DFT results

compound  symmetry  functional  volume [Å³ per atom]  lab value
Sc2FeO5H  P-3m1, trigonal  r²SCAN+rVV10  10.6  -
Sr3Ge4O5Se6  Cm, monoclinic  r²SCAN  24.6  -
SrBa2F6  P-3m1, trigonal  r²SCAN  18.6  -
AlYb2Ge2  P4/mbm, tetragonal  r²SCAN  21.0  -
ZnSrB4  Cmmm, orthorhombic  r²SCAN+rVV10  11.2  -
AuGaO2  P63/mmc  HSE  12.0  -
AcYS3  Pnma, orthorhombic  r²SCAN+rVV10  24.8  -
Pt2PaY  Pmn21, orthorhombic  r²SCAN  22.3  -
HgO  Cmcm, orthorhombic  r²SCAN+rVV10  16.3  HgO (Imm2): volume = 16.13 Å³/atom (diffraction)
HgCaBaAs2  I-4m2, tetragonal  r²SCAN+rVV10  27.9  -
LaAgCsBrCl4  Ima2, orthorhombic  r²SCAN+rVV10  28.6  -
rucklidgeite (Bi2PbTe4)  -  r²SCAN+rVV10  35.3  -
LaMn2Pt3  P6/mmm  r²SCAN  18.5  -
SrNaP  P-62m, hexagonal  LAK  25.4  -
FeMnLiF6  R3, rhombohedral  HSE  12.3  -
CoO  P63/mmc, hexagonal  r²SCAN+U  9.7  CoO (Fm-3m): volume = 9.68 Å³/atom (diffraction)
BeBrF  P212121, orthorhombic  HSE  19.4  -
AgNi2F6  P21/c  r²SCAN  12.1  -
KHP2O6  P1  r²SCAN  13.9  -
LiAlS2O8  Cm, monoclinic  r²SCAN  11.9  -
PbLuS2  R-3m  r²SCAN  24.8  -
MnFeO3  C2/c  r²SCAN+U  11.1  -
MnSe2O5  Pbcn  r²SCAN+U  14.4  volume = 14.21 Å³/atom (diffraction)
Tl2La  Cmmm, orthorhombic  r²SCAN  29.9  -